tetragonal Ti2CN [P4/mmm], under uniaxial strain of +1.6% in the [100] direction, other dimensions fixed by PBE → calculated VBM–CBM gap 0.0 eV
monoclinic Cd2As3I [C2/c] by PBE → calculated VBM–CBM gap 0.8 eV
Mg2SeS [P4/mmm] by PBE0 → calculated VBM–CBM gap 3.8 eV
AuAg2Cd [Fm-3m] by PBE → calculated VBM–CBM gap 0.0 eV
TiGeC2 [P63mc], -0.8% biaxial strain in the (0001) plane by PBE0 → calculated VBM–CBM gap 2.6 eV
rhombohedral ScGa2AlO6 [R3] by HSE06 → calculated VBM–CBM gap 5.5 eV
Sn3Ge3Si4 [Imm2], +1.2% biaxial strain in the (100) plane by PBE → calculated VBM–CBM gap 0.0 eV
rock-salt silver chloride [Fm-3m] by GW (G0W0@PBEsol) → calculated VBM–CBM gap 2.1 eV; vs expt.: band gap = 3.0 eV
In3GaSe3S, sheet, +2.4% biaxial strain in its plane by HSE06@PBE → calculated VBM–CBM gap 1.7 eV
InS [I4/mcm], -2.25% uniaxial strain along [110] by AM05 → calculated VBM–CBM gap 0.0 eV; vs expt.: unstrained InS (orthorhombic, Pnnm): band gap = 1.9 eV
orthorhombic lithium hydrosulfide [Ama2], applied [001]–[010] shear of +6.75% by GW (G0W0@PBE) → calculated VBM–CBM gap 5.8 eV
ZnSnPAs [I212121] by PBE → calculated VBM–CBM gap 0.4 eV
trigonal ordered GaP0.5As0.5 [P3m1], pressurized to 3 GPa by GW (G0W0@PBEsol) → calculated VBM–CBM gap 1.7 eV; vs expt.: GaP0.5As0.5 (alloy, F-43m) at ambient pressure: band gap = 2.05 eV
trigonal ordered Mg0.5Zn0.5S0.5Se0.5 [P3m1], +1% (0001) biaxial strain by PBE → calculated VBM–CBM gap 1.6 eV
monoclinic ordered Ga0.5Al0.5BN2 [Cm], +2.4% (001) biaxial strain by PBE → calculated VBM–CBM gap 4.0 eV
orthorhombic ScPb2NbO6 [Pmm2] by PBE → calculated VBM–CBM gap 2.2 eV; vs expt.: ScPb2NbO6 (alloy, Pm-3m): band gap = 3.2 eV (optical absorption edge)
tetragonal ordered PbS0.6Te0.4 [I4/mmm], +1.5% (110) biaxial strain by rev-vdW-DF2 → calculated VBM–CBM gap 0.2 eV
tetragonal ordered Ge0.5Si0.5S2 [I-4], +1% (001) biaxial strain by HSE06@PBE → calculated VBM–CBM gap 3.5 eV
zinc-blende InAs [F-43m] by HSE06 → calculated VBM–CBM gap 0.4 eV; vs expt.: band gap = 0.36 eV (zinc blende)
LiCl [F-43m] by PBE0 → calculated VBM–CBM gap 8.2 eV; vs expt.: LiCl (Fm-3m): band gap = 9.5 eV (approximate, exciton absorption not clearly separated, optical absorption)
Na2Bi2S3Te [Cm], -0.8% uniaxial strain along [100] by PBEsol+D3 → calculated VBM–CBM gap 1.1 eV
trigonal Nb2TaCN2 [P3m1] by r2SCAN → calculated VBM–CBM gap 0.0 eV
rhombohedral Bi2AlFeO6 [R3] by PBE → calculated VBM–CBM gap 0.9 eV
Y2AlInN4 [I-4m2] by MS2 → calculated VBM–CBM gap 1.7 eV
rock-salt lead telluride by PBEsol → calculated VBM–CBM gap 0.7 eV; vs expt.: band gap = 0.19 eV (rock salt, 4 K, earlier experiment)
monoclinic Ga3AsP2O12 [C2], +1.6% (100) biaxial strain by HSE06@PBE → calculated VBM–CBM gap 5.9 eV
α-silicon nitride, under uniaxial strain of +2.4% in the [0001] direction, other dimensions fixed by PBE → calculated VBM–CBM gap 4.7 eV; vs expt.: unstrained Si3N4 (P31c): optical gap = 5.6 eV (powder, diffuse reflectance edge)
cubic magnesium hexafluorozirconate, pressurized to 5 GPa by PBE → calculated VBM–CBM gap 7.0 eV
trigonal W3PtS2Se6 [P3m1] by r2SCAN → calculated VBM–CBM gap 0.0 eV
tetragonal ordered AlAs0.25Sb0.75 [P-4m2], at the lattice parameters of Ga4AsSb3 by LDA → calculated VBM–CBM gap 0.8 eV
rhombohedral HgNiO2 [R-3m], at the lattice parameters of CdNiO2 by LDA → calculated VBM–CBM gap 0.0 eV
trigonal Pb2Si6C7Ge [P3m1], -3.6% biaxial strain parallel to (0001), zero out-of-plane strain by GFN1-xTB (tight binding) → calculated VBM–CBM gap 0.0 eV